Calculated properties

NaCuCdTe2 in P-4m2, no. 115
functional: DFT (PBEsol)
mean atomic volume: 27.4 Å^3/atom

Pb2SSe in P4/mmm, +2.4% biaxial strain in the (001) plane, other dimensions held
functional: DFT (PBE)
average nearest-neighbor distance ⟨d_NN⟩: 3.057 Å
minimum distance from Pb to its nearest neighbors: 3.057 Å
maximum first-shell Pb–neighbour separation r_max: 3.133 Å

Hf3ZrO8 in Amm2, no. 38
functional: DFT (PBE)
cell parameter a: 3.607 Å
unit-cell parameter b: 7.213 Å
lattice parameter c: 10.47 Å
calculated density: 9.197 g/cm^3
average nearest-neighbor distance ⟨d_NN⟩: 2.078 Å

Ga2Al2SbAs3 in P-4m2
functional: DFT (PBE)
mean atomic volume: 25.3 Å^3/atom

B2PN, nanosheet, isotropic in-plane strain of +3%
functional: GFN1-xTB (tight binding)
minimum optical phonon frequency ω_min at the Γ point (imaginary modes negative): -94.74 cm^-1

NaLaZr2O6 in Cm, no. 8
functional: DFT (PBEsol)
remark: doubtful: it includes the strain energy of another functional's geometry
ΔE (vs. Amm2 phase): 0.14 meV atom⁻¹

GeSiO4 in P2_1, no. 4, under uniaxial strain of -1.5% in the [100] direction
functional: DFT (PBEsol)
E_strain: 0.725 meV atom⁻¹
stress along the uniaxial loading direction (positive for tension): -0.706 GPa

Cd4SSeTe2 in P3m1, no. 156
functional: DFT (PBEsol)
calculated density: 5.658 g/cm^3
average nearest-neighbor distance ⟨d_NN⟩: 2.652 Å
cell parameter a: 4.390 Å
lattice parameter c: 14.35 Å
⟨d_NN⟩ (Cd site, 4-fold coordination): 2.693 Å

ScPb2TaO6 in Pmm2
functional: HSEsol
calculated minimum direct energy gap: 3.725 eV

CdZnCl4, sheet, +1% biaxial strain in its plane
functional: PET-OMat-S (machine-learned potential)
remark: without LO-TO splitting
ω_max(Γ): 233 cm^-1

Ti5RuAl10 in P4mm
functional: DFT (PBEsol)
mean atomic volume: 15.3 Å^3/atom

Sc2GaN3 in I4/mmm, no. 139
functional: PET-OMat-S (machine-learned potential)
minimum optical phonon frequency ω_min at the Γ point (imaginary modes negative): -54.17 cm^-1

TiMoN2O2 in C2/m, -0.5% biaxial strain in the (010) plane
functional: PET-OMat-S (machine-learned potential)
mean atomic volume: 12.7 Å^3/atom

NaGaSeTe in P6_3mc, no. 186
functional: SevenNet-0 (machine-learned potential)
remark: doubtful: it includes the strain energy of another functional's geometry
formation energy per atom: -0.20 eV atom⁻¹

Ga2PN in P-4m2
functional: DFT (PBE)
remark: without LO-TO splitting
ω_max(Γ): 475 cm^-1

Cd4SeTe3 in R3m, no. 160, at p = 4 GPa
functional: DFT (PBE)
mean atomic volume: 31.8 Å^3/atom

VTaC2 in P4/mmm, no. 123
functional: optB86b-vdW
density of electronic states g(E) within roughly 0.2 eV on either side of the Fermi level: 0.511 states/eV per atom
⟨v_F⟩: 5.123 10⁵ m/s

CFTSe in Fmm2, no. 42, (100)-plane biaxial strain: -2.4%
functional: PW91
net spin moment: 0.00 Bohr magnetons per atom

TiMoN2 in R-3m
functional: DFT (PBE)
remark: doubtful: it includes the strain energy of another functional's geometry
formation energy per atom: -1.14 eV atom⁻¹

Al2Cu in P-3m1, no. 164, (0001)-plane biaxial strain: +1%
functional: DFT (PBE)
density of electronic states g(E) within roughly 0.2 eV on either side of the Fermi level: 0.232 states/eV per atom
⟨v_F⟩: 10.23 10⁵ m/s

Al6PAs4Sb in R3, no. 146
functional: DFT (PBE)
formation energy per atom: -0.43 eV atom⁻¹

Sn4PtSe10 in P-3m1, no. 164, under uniaxial strain of +3% in the [11-20] direction
functional: rev-vdW-DF2
calculated bandgap: 0.00 eV

Mg3ZnO4 in P-6m2, no. 187
functional: HSE06@PBE
calculated bandgap: 4.01 eV

KLiH2S2 in P-4m2, no. 115, at p = 8 GPa
functional: PET-OMAD-S (machine-learned potential)
mean atomic volume: 14.3 Å^3/atom

Si2CGe in I-42d, no. 122, (001)-plane biaxial strain: +1%
functional: PET-MAD-S 1.6+D3(BJ) (machine-learned potential)
E_strain: 2.067 meV atom⁻¹
avg. in-plane stress (+ = tension): 2.230 GPa

HfV2Si3C6 in P31m, no. 157
functional: SCAN
remark: doubtful: it includes the strain energy of another functional's geometry
formation energy per atom: -0.06 eV atom⁻¹

La5Pb3 in P6_3/mcm, no. 193, (0001)-plane biaxial strain: +1.2%
functional: DFT (r2SCAN)
strain perpendicular to the (0001) plane: -1.061 %

hexagonal niobium diboride
functional: DFT (LDA)
density of electronic states g(E) within roughly 0.2 eV on either side of the Fermi level: 0.327 states/eV per atom
⟨v_F⟩: 8.445 10⁵ m/s

Cs2LiCo3F12 in C2/m
functional: DFT (r2SCAN)
largest local magnetic moment (spin contribution): 3.220 μ_B

CsNiCl3-type cesium cadmium bromide
functional: CHGNet 0.3.0 (machine-learned potential)
mean atomic volume: 36.9 Å^3/atom
measured: CsCdBr3 (P63mc): volume = 34.87 Å³/atom (293 K, diffraction)

AuCu3O2 in R-3m, no. 166
functional: MACE-MPA-0 (machine-learned potential)
elastic stiffness coefficient c44: 2.01 GPa
ν (Hill average): 0.475
longitudinal sound velocity v_l (polycrystalline): 3.414 km s⁻¹
polycrystalline shear wave velocity: 0.747 km s⁻¹
Debye temperature from elastic constants: 104.8 K

MnPt6Ni5 in P4/mmm, no. 123, (001)-plane biaxial strain: -1%
functional: DFT (PBE)
density of electronic states g(E) within roughly 0.4 eV on either side of the Fermi level: 1.374 states/eV per atom
spin polarization ratio near the Fermi energy: -34.40 %
largest local magnetic moment (spin contribution): 3.610 μ_B
avg. in-plane stress (+ = tension): -2.293 GPa